Computed values

PET-MAD-S 1.6 (machine-learned potential) run on SrHfCl2 (P-3m1) finished: volume = 21.4 Å³ per atom
RPBE run on antifluorite Li2Te (Fm-3m) finished: volume = 24.0 Å³ per atom; vs observed: volume 22.93 Å³/atom (diffraction)
PET-OMat-S (machine-learned potential) run on B₆P (R-3m) finished: volume = 8.8 Å³ per atom
MACE-MPA-0 (machine-learned potential) run on Ba₂HfO₄ (I4/mmm) finished: volume = 17.2 Å³ per atom
PET-MAD-S 1.6 (machine-learned potential) run on Pb₂HfSnSe₆ (P4/mmm), 2.5 GPa finished: volume = 27.1 Å³ per atom
DFT-LDA run on hexagonal WC (P-6m2) finished: volume = 10.2 Å³ per atom; vs observed: volume 10.38 Å³/atom (diffraction)
DFT-LDA run on ReO3-type AlF₃ finished: volume = 11.3 Å³ per atom; vs observed: AlF3 (R-3c): volume 10.90 Å³/atom (diffraction)
DFT-LDA run on 211 MAX phase V₂AlC, +1.2% strain applied along the [11-20] axis finished: volume = 11.5 Å³ per atom
rev-vdW-DF2 run on AgAuB₂C₂ (P-3m1), (0001) biaxial strain, ε = -1% finished: volume = 11.0 Å³ per atom
rigid-ion Morse (force field) run on Mg₂ZnO₃ (P-3m1), (0001) biaxial strain, ε = +3% finished: volume = 9.8 Å³ per atom
PET-OMat-S (machine-learned potential) run on Fe₂Pt₂PdNi₃ (Pmm2), -3% strain applied along the [001] axis finished: volume = 12.7 Å³ per atom
DFT (PBEsol) run on Mn₂AlTaO₆ (Fm-3m) (remark: not the ground state) finished: volume = 10.9 Å³ per atom
revTPSS run on antifluorite Mg₂Ge finished: volume = 20.9 Å³ per atom
DFT (PBE) run on ErTiFe₈Co₃ (Imm2) finished: volume = 12.8 Å³ per atom
DFT (PBEsol) run on PbSi4Ge5 (Imm2) finished: volume = 23.0 Å³ per atom
PET-OMat-S (machine-learned potential) run on LaVTaO₆ (P312) finished: volume = 13.7 Å³ per atom